4H-Au (P63/mmc), -0.75% uniaxial strain along [0001] | RPBE (remark: doubtful: the k-mesh, or the interpolation on it, may be too coarse) | density of electronic states g(E) within roughly 0.2 eV on either side of the Fermi level 0.294 states/eV per atom
O1 Ti1 (P-6m2) | revPBE (remark: doubtful: it includes the strain energy of another functional's geometry) | formation enthalpy -2.24 eV atom⁻¹ [experiment: O1 Ti1 (phase not stated): formation enthalpy -518.4 kJ/mol (298 K)]
WMoCo6 (P-6m2), +2% uniaxial strain along [0001] | MS2 | density of electronic states g(E) within roughly 0.2 eV on either side of the Fermi level 0.487 states/eV per atom | electron spin polarization in an energy window around E_F 20.88 % | highest spin magnetic moment among all atomic sites 0.886 Bohr magnetons
O6 Sn2 Ti1 Zr1 (P4/mmm), at 8 GPa | DFT-PBEsol | mean atomic volume 12.5 Å³/atom
C2 K2 Pd1 (P-3m1), -2.25% biaxial strain in the (10-10) plane | DFT-PBE | energy relative to the unstrained structure 12.22 meV/atom | average in-plane normal stress (+ tensile, − compressive) -3.230 GPa
Mo1 S6 Se2 W3 (Imm2), -1% biaxial strain in the (010) plane | DFT (LDA) (remark: doubtful) | electron band mass 0.50 m_e
Cd3 Hg1 S2 Se2 (P3m1), +1% biaxial strain in the (0001) plane | SevenNet-l3i5+D3(BJ) (machine-learned potential) | mean atomic volume 27.5 Å³/atom
Cd2 Cu3 S3 Se2 (R3m) | MACE-MPA-0 (machine-learned potential) | frequency of the lowest Γ-point optical mode (negative values denote imaginary frequencies) 28.14 cm-1
Cd1 S4 Se2 Zn5 (P3m1) | MS2 | hole effective mass (harmonic mean over directions) 0.396 m_e
CoPtSi2 (Pmc21) | vdW-DF-cx | calculated bandgap 0.00 eV
PbGe2C (R3m) | MACE-MPA-0 (machine-learned potential) (remark: without LO-TO splitting) | highest phonon wavenumber at q = 0 (without LO–TO splitting) 482 cm-1
As1 B2 Ga1 Sb2 (P3m1) | DFT-r2SCAN | mean atomic volume 19.8 Å³/atom
wurtzite AlSb (P6_3mc) | SCAN | elastic constant C33 119.4 GPa | elastic constant C44 25.79 GPa | Poisson's ratio (Hill) 0.262 | estimated Vickers hardness (empirical correlation) 4.814 GPa | isotropic aggregate V_P 4.848 km/s | S-wave velocity of the polycrystalline material 2.755 km/s [experiment: AlSb (F-43m): Knoop hardness 4 GPa, longitudinal speed of sound 4.85 km/s (298 K), transverse speed of sound 2.84 km/s; AlSb (zincblende, F-43m): Poisson's ratio 0.33]
inverse perovskite Ca3SnO, -0.75% biaxial strain in the (001) plane | MACE-MPA-0+D3(BJ) (machine-learned potential) | mean atomic volume 22.0 Å³/atom [experiment: unstrained Ca3SnO (Pm-3m): volume 22.59 Å³/atom (diffraction)]
MnFeNi6 (P4/mmm), -1.5% biaxial strain in the (110) plane | PET-OMat-S (machine-learned potential) | mean atomic volume 10.9 Å³/atom
CoPt (Pm-3m), on the lattice of CoFe | RPBE | magnetization M 1.07 Bohr magnetons per atom [experiment: unstrained CoPt (CuAu type, P4/mmm): saturation moment per atom 1 μB (0 K, ordered state)]